Calculated properties

Formula & Space group & System & Method & Remark & Volume [Å3/atom] & observed \\
\hline
In2Ga2AlAs5 & R3m & +0.5% uniaxial strain along [11-20] & PBEsol & - & 25.0 & - \\
iron(II) selenide (FeSe) & P63/mmc & - & SevenNet-0 (machine-learned potential) & - & 15.8 & volume 17.06 Å³/atom (diffraction) \\
cubic silver(I) oxide & - & - & revTPSS & - & 17.9 & volume 17.98 Å³/atom (diffraction) \\
Pb6Hg2S3Se5 & Pm & - & PBEsol & - & 27.0 & - \\
Hf3GeO8 & Pm-3m & - & MACE-MPA-0 (machine-learned potential) & - & 10.5 & - \\
CaF2-type nickel disilicide & - & - & vdW-DF-cx & - & 13.4 & volume 13.17 Å³/atom (diffraction) \\
HfMoCN & R3m & - & PET-OMat-S (machine-learned potential) & - & 11.2 & - \\
fluorite-type PtSn2 & Fm-3m & under biaxial strain of -2.4% in the (001) plane & PET-OMat-S (machine-learned potential) & - & 23.0 & unstrained PtSn2 (Fm-3m): volume 22.25 Å³/atom (diffraction) \\
K2AuBi & F-43m & - & PET-MAD-S 1.6 (machine-learned potential) & - & 28.8 & - \\
B2 MnPd & Pm-3m & - & PBEsol & - & 14.2 & volume 15.63 Å³/atom (diffraction) \\
SrSnS3 & Pnma & uniaxially strained by +4.5% along [100] & MACE-MPA-0 (machine-learned potential) & - & 23.9 & - \\
wurtzite tin carbide & - & - & PBE & - & 16.4 & - \\
CaNi2Ge2 & I4/mmm & - & PET-OMat-S (machine-learned potential) & - & 16.8 & - \\
Sn2GeSi7 & R3m & under biaxial strain of +3% in the (0001) plane & PBEsol & - & 24.0 & - \\
GeSc2Se2Te2 & I-4m2 & - & PET-OMat-S (machine-learned potential) & - & 26.9 & - \\
La2WTe6 & R-3 & at 1.5 GPa & MACE-MPA-0 (machine-learned potential) & doubtful: it relaxed to a cell whose proportions differ from the given one's by over 8% & 30.1 & - \\
Al4SbAs3 & Amm2 & - & LDA & - & 23.8 & - \\
Ba2LuSbO6 & Fm-3m & - & PBE & - & 15.0 & - \\
IrPd3Si4 & Pm & - & PBE & - & 14.9 & - \\
SnMoO4F2 & Pmmm & P = 2 GPa & WC & - & 15.2 & - \\
YIn2AlO6 & R3 & uniaxially strained by +1.6% along [0001] & AM05 & - & 12.1 & - \\
ThRu2Ga2 & I4/mmm & - & PBEsol & - & 17.8 & - \\
Mn2Fe2PdNi11 & Amm2 & +2% biaxial strain in the (100) plane & SevenNet-l3i5 (machine-learned potential) & - & 11.6 & - \\
rock-salt lead(II) selenide & - & under biaxial strain of +1% in the (111) plane & PBEsol & - & 29.9 & unstrained PbSe (Fm-3m): volume 28.45 Å³/atom (120 K, diffraction) \\